| Formula | Space group | Case | Theory | Compression modulus [GPa] | measured |
|---|---|---|---|---|---|
| Al2W3TiC2 | P-3m1, no. 164 | P-3m1 order with 17% unlike pairs | PBEsol | 207 | - |
| B1 VC | - | - | AM05 | 325 | - |
| PbGe9 | R3m, no. 160 | - | MACE-MPA-0 (machine-learned potential) | 63 | - |
| GeSe | P6_3/mmc, no. 194 | - | LDA | 66 | GeSe (Pnma): bulk modulus 37.9 GPa |
| Ta4O5S5 | P-1 | - | SevenNet-0 (machine-learned potential) | 40 | - |
| SnAlW2Ti4 | R-3m, no. 166 | - | SevenNet-l3i5 (machine-learned potential) | 152 | - |
| SnCoCuBi | P3m1, no. 156 | - | PET-OMat-S (machine-learned potential) | 81 | - |
| PtHfSi2 | Pmn2_1, no. 31 | - | PET-MAD-S 1.6 (machine-learned potential) | 160 | - |